Simulation summary

SbInSe2Te, 2D form, biaxially strained in plane by +2%
functional: PBE+D3
remark: without LO-TO splitting
highest phonon wavenumber at q = 0 (without LO–TO splitting): 181 cm^-1

hexagonal Na2SrSnO4 in P-6m2, -0.8% [0001] uniaxial strain
functional: GLLB-SC
me*: 0.68 mₑ

tetragonal NaBiTi2O6 in P4mm
functional: r²SCAN
calculated min. direct gap: 2.943 eV
experiment: Bi0.5Na0.5TiO3 (rhombohedral perovskite, R3c): band gap = 3.3 eV

tetragonal MnCoNi in I4mm
functional: SevenNet-l3i5 (machine-learned potential)
remark: not the ground state
volume per atom: 11.0 Å³ per atom

tetragonal Cu2S, -0.5% [110] uniaxial strain
functional: GGA-PBEsol
frequency of the lowest Γ-point optical mode (negative values denote imaginary frequencies): 52.71 cm^-1

MnTiO3-II, (0001) biaxial strain, ε = +1.5%
functional: r²SCAN
remark: doubtful
direction-averaged hole mass mh (harmonic mean): 4.490 mₑ

tetragonal HfO2, (001) biaxial strain, ε = -3%
functional: GGA-PBE
(001) out-of-plane strain: 1.546 %

hexagonal LiFe2Tl in P63/mmc
functional: GGA-PBEsol
mass per unit volume: 9.001 g/cm^3
mean nearest-neighbour distance: 2.544 Å
a: 4.216 Å
c: 7.741 Å
⟨d⟩ from the Fe site to its 11 NNs: 2.661 Å

rutile SnO2, -2% [001] uniaxial strain
functional: LDA
strain energy: 4.680 meV atom⁻¹
σ (uniaxial, tension positive): -6.218 GPa

monoclinic ordered In0.25Ga0.375Al0.375N in Cm
functional: LDA
calculated min. direct gap: 1.293 eV

monoclinic ZrWO5 in Pm, (100) in-plane biaxial strain of -4.5%, no out-of-plane cell relaxation
functional: HSE06@PBE
calculated bandgap: 3.80 eV

tetragonal LiBiSn2O6 in P4/mmm
functional: SevenNet-0+D3(BJ) (machine-learned potential)
remark: without LO-TO splitting
highest phonon wavenumber at q = 0 (without LO–TO splitting): 812 cm^-1

trigonal ordered Ga0.5Al0.5P in P3m1
functional: PBE+D3
formation energy per atom: -0.57 eV atom⁻¹

orthorhombic Ge3Si11 in Imm2, -1.5% [100] uniaxial strain
functional: GFN1-xTB (tight binding)
remark: doubtful: the gap is so narrow that the bands may be inverted
direction-averaged hole mass mh (harmonic mean): 0.277 mₑ

LaIrNiAs2 in P3221
functional: GGA-PBE
volume per atom: 20.0 Å³ per atom

Sn2Ge2SSe3 in Pm
functional: PBEsol0
calculated bandgap: 1.67 eV

orthorhombic Fe3Co3Ni2 in Pmmm, external pressure of 6 GPa
functional: r²SCAN
calculated bandgap: 0.00 eV

tetragonal Au in I4/mmm
functional: PBEsol+SOC
calculated bandgap: 0.00 eV
experiment: Au (phase not stated): band gap = 0 eV (a metal, no gap)

orthorhombic GeSi2O6 in C222
functional: r²SCAN
me*: 0.54 mₑ

tetragonal ZrAu2 in I4/mmm
functional: SCAN
density of states N(E) averaged over approximately EF ± 0.2 eV: 0.485 states/eV per atom
avg. Fermi velocity vF: 2.923 10⁵ m/s

tetragonal AgCuSn2 in P4mm
functional: LDA
volume per atom: 19.4 Å³ per atom

hexagonal PtNiSi in P63/mmc, external pressure of 2.5 GPa
functional: GGA-PBEsol
volume per atom: 12.3 Å³ per atom

PtSe2, 2D form
functional: PW91
remark: without LO-TO splitting
highest phonon wavenumber at q = 0 (without LO–TO splitting): 227 cm^-1

HfSSe in P3m1, +1.5% uniaxial strain along [0001]
functional: PBE0@PBE
calculated min. direct gap: 3.197 eV

monoclinic Na3PS2Se2 in P21
functional: GGA-PBE
remark: doubtful: it includes the strain energy of another functional's geometry
formation energy per atom: -0.81 eV atom⁻¹

orthorhombic ordered CdS0.2Se0.4Te0.4 in Imm2
functional: LDA
direction-averaged hole mass mh (harmonic mean): 0.110 mₑ

bcc Sb
functional: r2SCAN+D3(BJ)
density of states N(E) averaged over approximately EF ± 0.2 eV: 0.576 states/eV per atom
avg. Fermi velocity vF: 15.10 10⁵ m/s

rhombohedral Ti3Nb2CN4 in R3m, -2% [0001] uniaxial strain
functional: GGA-PBEsol
density of states N(E) averaged over approximately EF ± 0.2 eV: 0.391 states/eV per atom
strain energy: 4.742 meV atom⁻¹
σ (uniaxial, tension positive): -6.958 GPa

SnCd2SeTe2 in P-3m1
functional: PET-OMat-S (machine-learned potential)
formation energy per atom: -0.34 eV atom⁻¹

Cu in Fm-3m
functional: r²SCAN
density of states N(E) averaged over approximately EF ± 0.2 eV: 0.283 states/eV per atom
avg. Fermi velocity vF: 11.53 10⁵ m/s
Voigt–Reuss–Hill shear modulus: 56.77 GPa
Hill Young's modulus EH: 152.4 GPa
c11: 198.8 GPa
c12: 141.7 GPa
experiment: shear modulus = 48.3 GPa (fcc), Young's modulus = 117 GPa (fcc), C11 = 168.4 GPa (single crystal, 300 K), C12 = 125 GPa (single crystal, 0 K)

triclinic Si3GeN4SeO in P1, P1 configuration, 38% heteroatomic pairs
functional: GGA-PBEsol
mass per unit volume: 3.916 g/cm^3
mean nearest-neighbour distance: 1.773 Å
a: 5.558 Å
unit-cell parameter b: 7.322 Å
c: 7.435 Å

GaN, 2D form
functional: HSE06@PBE
calculated min. direct gap: 3.930 eV